Simulation summary

hcp Ni in P6_3/mmc was studied in PBE (remark: doubtful: it includes the strain energy of another functional's geometry), where its energy relative to the body-centred cubic (bcc) structure equals -72.68 meV atom⁻¹.
Li2ScAsS4 in C2/m was studied in MS2, where its hole conductivity effective mass (directional harmonic mean) equals 0.715 m_0.
SnSi7Ge8 in Cm (-1.2% biaxial strain in the (100) plane) was studied in MACE-MPA-0 (machine-learned potential), where its cell volume per atom equals 22.1 A^3/atom.
zinc-blende GaP in F-43m (-1% biaxial strain in the (110) plane) was studied in PW91, where its cell volume per atom equals 20.9 A^3/atom. In experiments on unstrained GaP (F-43m), the volume is 20.24 Å³/atom (diffraction).
Within r2SCAN+rVV10, AsTaO4 in Cmcm is found to have a calculated E_gap of 2.10 eV.
Within RPBE, CdSiCS in P3m1 is found to have an electron effective mass of 0.17 m_0.
Within r2SCAN, SnSi2Ge3 in I-4m2 (remark: without LO-TO splitting) is found to have a maximum zone-center phonon frequency (no LO-TO splitting) of 392 cm⁻¹.
Ga8P5As3 in Pm (+1.5% biaxial strain parallel to (100)) was studied in GFN1-xTB (tight binding), where its cell volume per atom equals 23.5 A^3/atom.
Within PBE+D3, SnSiO4 in P-42_1m (-0.75% biaxial strain parallel to (001)) is found to have an electron effective mass of 0.27 m_0.
MgZnO2 in P3m1 (+0.8% biaxial strain parallel to (0001)) was studied in PBE, where its lowest optical phonon frequency at Γ (imaginary shown as negative) equals 134.7 cm⁻¹ and its orientationally averaged electronic relative permittivity ε_r,∞ equals 3.786.
Within PBEsol, WS3 in P4/ncc (P = 1.5 GPa) is found to have a calculated E_gap of 0.67 eV.
Within PBE+D3(BJ), MoSeTe in P6_3mc (+0.5% biaxial strain parallel to (0001)) (remark: without LO-TO splitting) is found to have a maximum zone-center phonon frequency (no LO-TO splitting) of 320 cm⁻¹.
Within PBEsol, FeS2 in Pnnm (keeping the FeSe2 lattice) is found to have a calculated E_gap of 0.40 eV.
Within PBE, Nb2W3 in Fmmm is found to have a density of states N(E) averaged over approximately E_F ± 0.2 eV of 0.501 states/eV per atom.
MoSSe in P-6m2 was studied in LDA (remark: doubtful: it includes the strain energy of another functional's geometry), where its energy relative to the P3m1 ordering equals 2.667 meV atom⁻¹.
AlNbC2 in P6_3mc was studied in PBE, where its bulk elastic modulus equals 159 GPa.
NaGe5 in P-42_1m (uniaxial strain ε = -2% along [110]) was studied in MACE-MPA-0 (machine-learned potential), where its strain energy equals 2.435 meV atom⁻¹ and its uniaxial stress (+ tensile, − compressive) equals -1.792 GPa.
Within PW91, Mn6PbGeC2 in P4/mmm is found to have a maximum spin magnetic moment on a single atom of 2.212 μ_B.
Within PBE+D4, In3AlGa2N6 in P31m is found to have a formation energy per atom of -0.36 eV per atom.
Within r2SCAN, Sr2RuNbO6 in C2/m (remark: doubtful: it includes the strain energy of another functional's geometry) is found to have a formation energy per atom of -2.65 eV per atom.
Within vdW-DF-C09, MgZnS2 in R-3m is found to have a cell volume per atom of 16.9 A^3/atom.
A nanosheet of MoSe2 (ε_biax = +1.5% in plane) was studied in r2SCAN, where its strain energy equals 6.007 meV atom⁻¹ and its avg. in-plane σ_2D (tension > 0) equals 2.070 N/m.
Within PBE, LiInO2 in Cmmm is found to have a crystallographic density D_x of 4.653 g/cc, a ⟨d_NN⟩ of 2.010 Å, an a-axis length of 7.705 Å, a b-axis length of 8.287 Å, a cell parameter along the c axis of 3.438 Å and a ⟨d_NN⟩ (In site, 4-fold coordination) of 2.096 Å.
Within mBJ, MnPS3 in C2/m (uniaxial strain ε = -4.5% along [100]) is found to have a calculated E_gap of 1.79 eV. In experiments on unstrained MnPS3 (C2/m), the band gap is 3.0 eV.
Pb2AlNbO6 in P4/mmm (+3.6% (110) biaxial strain, out-of-plane dimension fixed) was studied in LDA, where its calculated E_gap equals 1.05 eV.
BeY3PS4 in P-43m (-4.5% biaxial strain parallel to (001)) was studied in r2SCAN, where its calculated E_g^dir equals 1.679 eV.
SrTiO3 in P4mm (+0.8% biaxial strain parallel to (001)) was studied in HSE06, where its calculated E_gap equals 3.31 eV. Measurements on SrTiO3 (perovskite) find a band gap of 3.2 eV (n-type anode, band-gap light photon energy).
YInN2 in R-3m was studied in MACE-MPA-0 (machine-learned potential), where its formation energy per atom equals -0.73 eV per atom.
WCu in R-3m was studied in LDA (VWN), where its density of states N(E) averaged over approximately E_F ± 0.2 eV equals 0.616 states/eV per atom and its mean Fermi speed equals 5.694 10⁵ m/s.
Within PBE, MnP-type NiGe (+2% biaxial strain parallel to (010)) is found to have an a-axis length of 5.498 Å, a b-axis length of 3.387 Å, a cell parameter along the c axis of 5.955 Å, a crystallographic density D_x of 7.865 g/cc, a ⟨d_NN⟩ of 2.364 Å and a shortest Ni–X distance (X in the first shell) of 2.364 Å. As measured, NiGe (Pnma) has a = 5.381, b = 3.428, c = 5.811 Å (on the paper's own axes).
Cd7ZnTe8 in P3m1 was studied in PET-OMat-S (machine-learned potential), where its lowest optical phonon frequency at Γ (imaginary shown as negative) equals 14.81 cm⁻¹.
HfZrN2 in P-6m2 (-1.5% uniaxial strain along [1-100]) was studied in PET-OMAD-S (machine-learned potential), where its cell volume per atom equals 11.4 A^3/atom.